DFT results

WC gives tetragonal NaAlSi [P4/nmm, No. 129] (at 6 GPa) a D(E) averaged from about 0.2 eV below to about 0.2 eV above EF of 0.148 states/eV per atom. DFT-PBEsol predicts that wurtzite AlN [P63mc] (+1% uniaxial strain along [11-20]) has a volume of 10.5 Å^3/atom. Experimentally, unstrained AlN (P63mc) has a volume of 10.43 Å³/atom (diffraction). DFT (r2SCAN) gives α-Ti a volume of 17.3 Å^3/atom. When it is measured, the volume is 17.64 Å³/atom (diffraction). DFT-PBEsol gives MgO [Fm-3m] (-1.6% uniaxial strain along [001]) a lowest Γ-point phonon frequency excluding acoustic modes (imaginary reported as negative) of 377.2 cm⁻¹. HSE06@PBE gives zinc-blende ZnSe [F-43m, No. 216] (+1.5% biaxial strain in the (001) plane, other dimensions held) a theoretical smallest direct gap of 2.188 eV. In the lab, unstrained ZnSe (F-43m) shows a band gap of 2.7 eV (bulk). DFT-PBEsol predicts that CsCl-type ScCu has a volume of 16.5 Å^3/atom. In the lab, it shows a volume of 17.26 Å³/atom (diffraction). DFT-PBEsol predicts that delafossite CuScO2 [R-3m, No. 166] has an electron band mass of 0.64 m_0. WC gives D022 TaAl3 a D(E) averaged from about 0.2 eV below to about 0.2 eV above EF of 0.147 states/eV per atom. DFT-PBEsol gives cubic Laves phase YIr2 an electron-phonon coupling constant λ of 0.311 and a mean free path of electrons at 300 K of 4.039 nm. PW91 gives HAlO2 [Pmn21] (+3% biaxial strain in the (001) plane) a theoretical electronic band gap of 5.49 eV. AM05 predicts that tetragonal LiBeSb [P4/nmm, No. 129] has a theoretical electronic band gap of 0.61 eV. PET-OMAD-S (machine-learned potential) predicts that tetragonal CoCu2Al [P4/mmm, No. 123] has a volume of 11.4 Å^3/atom.